First-principles data

| formula | space group | system | functional | remark | result | lab value |
|---|---|---|---|---|---|---|
| HfTaC₂ | No. 115 | +2% (100) biaxial strain, out-of-plane dimension fixed | PBE | - | DOS near E_F (about ±0.2 eV) 0.339 states/eV per atom; avg. Fermi velocity v_F 5.831 10⁵ m/s | - |
| Ag₂BaMgP₂O₈ | No. 164 | - | PBEsol | doubtful | Ag-site bond distance averaged over the first neighbor shell 2.388 angstrom | - |
| LaYTa₂O₈ | No. 5 | - | SevenNet-l3i5+D3(BJ) (machine-learned potential) | - | V/N 13 Å³ per atom | - |
| NaNbO₃ (sodium niobate) | No. 161 | - | PBEsol | - | density ρ 4.566 g/cc; ⟨d_NN⟩ 1.998 angstrom; cell parameter a 5.489 angstrom; unit cell dimension c 13.70 angstrom; average distance from the Na site to its 6 nearest neighbors 2.479 angstrom | a = 5.481, c = 13.685 Å (12 K, neutron powder diffraction); NaNbO3 (orthorhombic, Pbcm): density 4.55 g/cm³ |
| HfZrSnSe6 | P3m1 | - | rev-vdW-DF2 | doubtful: the gap is so narrow that the bands may be inverted | directional harmonic mean hole mass ⟨1/m_h*⟩⁻¹ 0.492 m₀ | - |
| NbGe | No. 216 | - | CHGNet 0.3.0 (machine-learned potential) | without LO-TO splitting | highest Γ-point phonon frequency 211 1/cm | - |
| VHfZrNbO₈ | No. 82 | at 6 gigapascals | AM05 | - | magnetic moment per atom 0.2 μB/atom | - |
| HfGeTi₂O₈ | No. 3 | (001) in-plane biaxial strain of +1.2% | PBEsol | - | V/N 12 Å³ per atom | - |
| MoSSe | - | free-standing 2D crystal, in-plane ε_xx = ε_yy = +0.5% | GFN1-xTB (tight binding) | - | E_strained − E_unstrained 0.466 meV/atom; average in-plane stress σ_2D (+ tensile, − compressive) 0.476 N/m | - |
| ordered Sn₀.₂₅Ge₀.₇₅ | No. 186 | +1% (0001) biaxial strain, out-of-plane dimension fixed | GFN1-xTB (tight binding) | without LO-TO splitting | highest Γ-point phonon frequency 233 1/cm | - |
| VNbCP | No. 187 | - | PBEsol | - | formation enthalpy -0.8 eV atom⁻¹ | - |
| TaSiC₂ | No. 160 | - | PET-OMat-S (machine-learned potential) | - | bulk modulus B 193 GPa | - |